Simulation summary

FeNb₂S₆ (C2/m, monoclinic), nanosheet, 1 layer | SOGGA | density of states within about 0.2 eV of the Fermi energy: 0.366 states/eV per atom | near-EF spin polarization: -54.85 % | largest atomic spin magnetic moment: 2.223 μB
SrLaAu₃ (Cmcm, orthorhombic), (001)-oriented surface, 4.6 Å film | HSE06 | density of states within about 0.2 eV of the Fermi energy: 0.517 states/eV per atom
post-perovskite NaCoF₃ | GGA-PBEsol | density of states within about 0.2 eV of the Fermi energy: 0.968 states/eV per atom | near-EF spin polarization: -100 % | largest atomic spin magnetic moment: 2.611 μB; vs expt.: NaCoF3 (Pnma): ordered moment 2.89 μB (for Co, 4 K, powder neutron diffraction)
BaIrAs₂ (Cmcm, orthorhombic), (001)-oriented surface, 9.0 Å film | r2SCAN+D3(BJ) | density of states within about 0.2 eV of the Fermi energy: 0.540 states/eV per atom
Mg₈Au₃Sn₂ (Cmmm, orthorhombic), (010)-oriented surface, 13.7 Å film | optB88-vdW | density of states within about 0.2 eV of the Fermi energy: 0.476 states/eV per atom
La6Ag5Al, (010) film, about 8 Å thick ({110} on the underlying cubic axes), with Mg for the outermost Ag | GGA-PBEsol (remark: doubtful) | density of states within about 0.2 eV of the Fermi energy: 1.235 states/eV per atom
Ba₃Pd₂Ga₂ (Immm, orthorhombic), (100)-oriented surface, 8.7 Å film | vdW-DF-cx | density of states within about 0.2 eV of the Fermi energy: 0.693 states/eV per atom
Ru₃Co (P6₃/mmc, hexagonal) | WC | density of states within about 0.2 eV of the Fermi energy: 0.936 states/eV per atom
SrAg5In, (100) film, about 7 Å thick, with Li for the outermost Ag | GGA-PBEsol | density of states within about 0.2 eV of the Fermi energy: 0.479 states/eV per atom
MoRuGe (P-6m2, hexagonal) | optPBE-vdW | density of states within about 0.2 eV of the Fermi energy: 0.395 states/eV per atom | average vF: 5.058 10⁵ m/s
Rh₃Co₄ (R3m, rhombohedral) | GGA-PBEsol | density of states within about 0.2 eV of the Fermi energy: 1.334 states/eV per atom | near-EF spin polarization: -23.78 % | largest atomic spin magnetic moment: 1.786 μB
TiTaSb (I4/mmm, tetragonal), (001)-oriented surface, 21.4 Å film | HSE06 | density of states within about 0.2 eV of the Fermi energy: 0.548 states/eV per atom
La₂Ni₃ (Cmce, orthorhombic), (110)-oriented surface, 4.4 Å film | r²SCAN | density of states within about 0.2 eV of the Fermi energy: 0.929 states/eV per atom
TaAs₂, slab model of the (101) surface, about 10 Å thick, with Ge for the outermost As | HSE06 | density of states within about 0.2 eV of the Fermi energy: 0.323 states/eV per atom
Ni₂GeSi (P2₁/m, monoclinic) | GGA-PBEsol | density of states within about 0.2 eV of the Fermi energy: 0.265 states/eV per atom
La2IrPd (Fm-3m), (110) surface, 5.0 Å film | r²SCAN | density of states within about 0.2 eV of the Fermi energy: 0.592 states/eV per atom
Mg₃PtAl₃Ge₂ (P-62m, hexagonal) | v2-sregTM | density of states within about 0.2 eV of the Fermi energy: 0.212 states/eV per atom
L12 MnPt₃, (311)-oriented surface, 7.0 Å film | GGA-PBEsol | density of states within about 0.2 eV of the Fermi energy: 1.029 states/eV per atom | near-EF spin polarization: 13.01 % | largest atomic spin magnetic moment: 4.052 μB
LaYInGa (P4mm, tetragonal), (110)-oriented surface, 10.4 Å film | LDA | density of states within about 0.2 eV of the Fermi energy: 0.850 states/eV per atom
CoPdGe₂Si₂ (R3m, rhombohedral), (11-20)-oriented surface, 7.9 Å film | GGA-PBEsol | density of states within about 0.2 eV of the Fermi energy: 0.465 states/eV per atom
L10 VRh, (110)-oriented surface, 15.3 Å film | r²SCAN | density of states within about 0.2 eV of the Fermi energy: 1.020 states/eV per atom
NbSiSe (P4/nmm), sheet, 1 layer | OFR2 | density of states within about 0.2 eV of the Fermi energy: 0.390 states/eV per atom
Ti3V2C5, (010) film, about 8 Å thick | LDA | density of states within about 0.2 eV of the Fermi energy: 0.276 states/eV per atom
BaAg₂Al₂ (I4/mmm, tetragonal), (100)-oriented surface, 8.9 Å film | r²SCAN | density of states within about 0.2 eV of the Fermi energy: 0.595 states/eV per atom